Simulation summary

- CsCl-type ruthenium aluminide, lattice parameters set to RuSi values: PBE bulk modulus 272 GPa [lab value: unstrained RuAl (Pm-3m): bulk modulus 208 GPa (polycrystal, experimental column of Table 8)]
- TaMo3C4 (space group Cmmm): PET-OMAD-S (machine-learned potential) bulk modulus 324 GPa
- ordered HgS0.4Se0.4Te0.2 (space group No. 160): Stillinger-Weber (force field) bulk modulus 54 GPa
- CsCl-type YAu: PBE bulk modulus 87 GPa
- ordered Si0.5Ge0.5O2 (space group No. 65): PBE bulk modulus 229 GPa
- indium (space group No. 67), P = 1 GPa: CHGNet 0.3.0 (machine-learned potential) (remark: doubtful) bulk modulus 43 GPa [lab value: In (tetragonal, I4/mmm) at ambient pressure: bulk modulus 41.1 GPa (298 K)]
- FeCoB2 (space group No. 11): PET-OMat-S (machine-learned potential) bulk modulus 270 GPa
- Fe3Co4PtPd4 (space group No. 25): EAM (force field) bulk modulus 184 GPa
- ordered W0.75Mo0.25O3 (space group No. 65): PET-OMat-S (machine-learned potential) bulk modulus 213 GPa
- α-tungsten: PBEsol bulk modulus 325 GPa [lab value: bulk modulus 323.2 GPa (bcc)]
- LiCd (space group No. 221), P = 1 GPa: r²SCAN bulk modulus 38 GPa
- ordered W0.5Mo0.5Te2 (space group No. 187): r²SCAN+rVV10 bulk modulus 40 GPa
- ordered In0.25Al0.75Sb (space group No. 115), lattice parameters set to GaAl3Sb4 values: LDA bulk modulus 66 GPa
- SbNbC2 (space group No. 186): PET-MAD-S 1.6 (machine-learned potential) (remark: doubtful: it relaxed to a cell whose proportions differ from the given one's by over 8%) bulk modulus 74 GPa
- ordered Hf0.25Zr0.25Ti0.5S2 (space group No. 6): MACE-MPA-0+D3(BJ) (machine-learned potential) bulk modulus 81 GPa
- Ta2MoO8 (space group No. 65): PET-OMAD-S (machine-learned potential) bulk modulus 221 GPa
- BiScH6 (space group No. 225): PET-OMAD-S (machine-learned potential) bulk modulus 37 GPa
- cubic BaTiO3 (space group Pm-3m): r²SCAN bulk modulus 179 GPa [lab value: bulk modulus 200 GPa (cubic perovskite)]
- Na2SrCdSb2 (space group No. 26): PET-MAD-S 1.6 (machine-learned potential) bulk modulus 30 GPa
- CdP4 (space group P21/c): r²SCAN bulk modulus 64 GPa
- Ga3PBi2 (space group No. 44): PBEsol bulk modulus 51 GPa
- cubic antiperovskite Ca3PbO, P = 1 GPa: PET-OMAD-S (machine-learned potential) bulk modulus 62 GPa
- InAlSe3 (space group No. 194): PET-OMat-S (machine-learned potential) bulk modulus 60 GPa
- Pb3Sn2S2Se3 (space group No. 160): PBE bulk modulus 36 GPa